Measurements on SnS (Pnma) find an ionisation energy of 4.71 eV (single crystal, 300 K, XPS). Calculations on tin monosulfide(0 1 0) surface (Pnma, #62) (6.0-Å-thick slab) with DFT-PBEsol yield an ionization potential (IP) of 4.94 eV. As measured, SnO2 (P42/mnm) has a volume of 11.92 Å³/atom (diffraction). With MACE-MPA-0 (machine-learned potential), we obtain for SnO2 (P3221) a volume of 19.4 Å³ per atom. With DFT-PBE, we obtain for calcium replacing rubidium in rubidium bromide (Immm, #71) ((110)-oriented, in-plane biaxial strain of +3%, 1 of 16 sites doped) a unit-cell edge length a of 4.834 Å, a length of lattice vector b of 5.112 Å, a cell parameter along the c axis of 7.229 Å, an average bond length at the dopant site (6 nearest neighbors) of 3.003 Å and a relative change in mean atomic volume of -0.259 %. Calculations on a free-standing 2D crystal of Al₂SeS (P6₃mc, #186) (thickness of 3 layers) with HSE06@PBE (remark: doubtful) yield an ionization potential (IP) of 6.23 eV. With MACE-MPA-0 (machine-learned potential), we obtain for barium monosilicide(0 0 1) surface (Cmcm, #63) (8.2-Å-thick slab) an E_surf of 0.47 J m-2. In the lab, ScAlO3 (Pnma) shows a longitudinal speed of sound of 9.25 km/s (polycrystal, bulk density 4.15 g/cm3). In the lab, ScAlO3 (perovskite, Pnma) shows a transverse speed of sound of 5.72 km/s (isotropic aggregate). Calculations on scandium aluminate (R3c, #161) with r²SCAN+rVV10 yield a polycrystalline longitudinal sound velocity of 9.169 km/s, a shear sound speed (polycrystalline) of 5.196 km/s and a Debye temperature from elastic constants of 806.9 K. In experiments on CoMnP (Pnma), a = 5.937, b = 3.5, c = 6.716 Å (diffraction, on the paper's own axes). Calculations on CoMnP (Pnma, #62) with DFT-PBEsol yield a unit-cell edge length a of 5.775 Å, a length of lattice vector b of 3.413 Å and a cell parameter along the c axis of 6.593 Å. Calculations on selenium replacing bromine in Cs₂IBr (I4/mmm, #139) ((001)-oriented, in-plane biaxial strain of -0.8%, 1 of 8 sites doped) with DFT-PBEsol yield a unit-cell edge length a of 6.165 Å, a cell parameter along the c axis of 8.867 Å, an average bond length at the dopant site (8 nearest neighbors) of 3.803 Å and a relative change in mean atomic volume of 0.421 %. Calculations on a neutral N vacancy (next to 2 Al, 3 In and 1 Sc) in Sc3In3AlN7 (Cm) (28-atom cell, from the pure elements) with DFT-PBE (remark: doubtful: it includes the strain energy of another functional's geometry) yield a defect formation enthalpy ΔHf of 2.62 eV. Calculations on CoIrNi2Si8 (C2/m) with DFT (LDA) yield a N(E) within ~0.4 eV of EF of 0.209 states/eV per atom and an alloy formation enthalpy from the R3̄m parent compounds CoNiSi₄ and IrNiSi₄ of 1.407 meV per atom. With DFT-PBEsol, we obtain for CuIr₂(1 0 1) surface (I4/mcm, #140) (5.3-Å-thick slab) a N(E) within ~0.2 eV of EF of 1.227 states/eV per atom. Calculations on Al₂NiNb (I4̄m2, #119) with DFT-PBE yield a unit-cell edge length a of 3.803 Å and a cell parameter along the c axis of 8.203 Å.